Task: estimate the an optimally tuned hybrid with spin-orbit coupling result for monoclinic MgBe$_2$Te$_3$ in Cc, monoclinic.
Answer: computed band gap 3.09 eV

Q: What does r2SCAN give for orthorhombic Sm$_3$GaO$_6$ in Cmc2$_1$, orthorhombic (remark: 4f levels left out)?
A: The computed band gap is 4.29 eV.

Task: estimate the HSE06 result for trigonal Mg$_2$CdO$_3$ in P$\bar{3}$m1, trigonal.
Answer: computed band gap 3.66 eV

Task: estimate the r2SCANh result for triclinic Sr$_8$Ta$_{15}$AsO$_{48}$ in P1, triclinic.
Answer: computed band gap 4.62 eV

Q: What does HSEsol give for tetragonal Rb$_8$Na$_{16}$NbSb$_7$Se$_{32}$ in I$\bar{4}$2m, tetragonal?
A: The computed band gap is 2.59 eV.

Q: What does HSE06 give for orthorhombic BaPdS$_2$ in Cmcm, orthorhombic?
A: The computed band gap is 1.22 eV.

Q: What does HSE06 give for cubic Ca$_3$Pt$_4$Cd$_8$ in Fm$\bar{3}$m, cubic?
A: The computed band gap is 0.00 eV.

Task: estimate the HSE06 result for monoclinic Sr$_{16}$Sc$_{15}$SbO$_{40}$ in Cm, monoclinic.
Answer: computed band gap 3.70 eV

Task: estimate the r2SCAN result for tetragonal MgTa$_3$Os$_4$ in I4/mmm, tetragonal.
Answer: computed band gap 0.00 eV

Task: estimate the HSE06 result for trigonal Zn$_5$Te$_4$Se in P3m1, trigonal.
Answer: computed band gap 1.51 eV

Q: What does r2SCANh give for orthorhombic Ag$_3$PTe$_4$ in Pmn2$_1$, orthorhombic?
A: The computed band gap is 0.72 eV.

Task: estimate the HSE06 result for rhombohedral Mg$_3$In$_2$Se$_6$ in R$\bar{3}$m, rhombohedral.
Answer: computed band gap 1.57 eV

Q: What does r2SCANh give for Bi7Ga16AsS32 in I4?
A: The computed band gap is 3.28 eV.

Task: estimate the QSGW result for trigonal Mg$_3$BiSb in P3m1, trigonal.
Answer: computed band gap 0.79 eV

Experimentally, LiAsSe2 (Cc) has a band gap of 1.11 eV (powder).
Task: estimate the HSE06 result for β-LiAsSe$_2$.
Answer: computed band gap 1.28 eV

Task: estimate the an optimally tuned hybrid with spin-orbit coupling result for wurtsalt ZnZrN$_2$.
Answer: computed band gap 3.11 eV

Q: What does HSE06 give for monoclinic GaSb(BO$_3$)$_2$ in C2, monoclinic?
A: The computed band gap is 5.35 eV.

Q: What does HSE06 give for orthorhombic Li$_4$TiO$_4$ in Cmcm, orthorhombic?
A: The computed band gap is 6.46 eV.

Task: estimate the G0W0 with spin-orbit coupling result for Ag2HgI2 in C2/m.
Answer: computed band gap 1.69 eV

Q: What does HSE06 give for triclinic Sc$_{17}$Ir$_6$WO$_{36}$ in P1, triclinic?
A: The computed band gap is 2.02 eV.

As measured, SrBi2O6 (P-31m) has an optical gap of 2.0 eV (diffuse reflectance).
Task: estimate the DD-r2SCANH with spin-orbit coupling result for SrBi2O6 in P-31m.
Answer: computed band gap 3.79 eV

Q: What does HSE06 give for triclinic Na$_2$Cr$_2$O$_7$ in P$\bar{1}$, triclinic?
A: The computed band gap is 4.08 eV.

Task: estimate the HSE06 result for Al2SiTe in I-42d.
Answer: computed band gap 1.59 eV

In experiments on La2O3 (C-form, Ia-3), the optical gap is 5.6 eV (film, onset of strong absorption, UV absorption edge).
Q: What does an optimally tuned hybrid with spin-orbit coupling give for cubic La$_2$O$_3$ in Ia$\bar{3}$, cubic?
A: The computed band gap is 5.59 eV.

Task: estimate the HSE06 result for orthorhombic TbSeBr in Pmmn, orthorhombic (remark: 4f levels left out).
Answer: computed band gap 3.18 eV

Q: What does HSE06 give for tetragonal Ba$_3$Fe$_2$O$_6$ in I4/mmm, tetragonal?
A: The computed band gap is 2.96 eV.

Task: estimate the HSE06 result for delafossite LaCuO$_2$ in R$\bar{3}$m, rhombohedral.
Answer: computed band gap 3.88 eV

Experimentally, GdCrO3 (Pnma) has an optical gap of 3.21 eV (from a Tauc plot for a direct gap, at an unstated temperature, by diffuse reflectance, on a powder).
Q: What does HSE06 give for orthorhombic GdCrO$_3$?
A: The computed band gap is 4.41 eV.

Task: estimate the r2SCAN+rVV10 result for hexagonal Hf$_5$Al$_3$C in P6$_3$/mcm, hexagonal.
Answer: computed band gap 0.00 eV

Q: What does HSE06 give for monoclinic In$_{24}$SbAs$_7$O$_{56}$ in C2, monoclinic?
A: The computed band gap is 2.51 eV.

Task: estimate the HSE06 result for tetragonal Y$_2$Hf$_2$O$_5$Se$_2$ in I4/mmm, tetragonal.
Answer: computed band gap 3.04 eV

Q: What does HSE06 give for tetragonal Zr$_{12}$Sn$_3$VO$_{32}$ in I$\bar{4}$2m, tetragonal?
A: The computed band gap is 2.75 eV.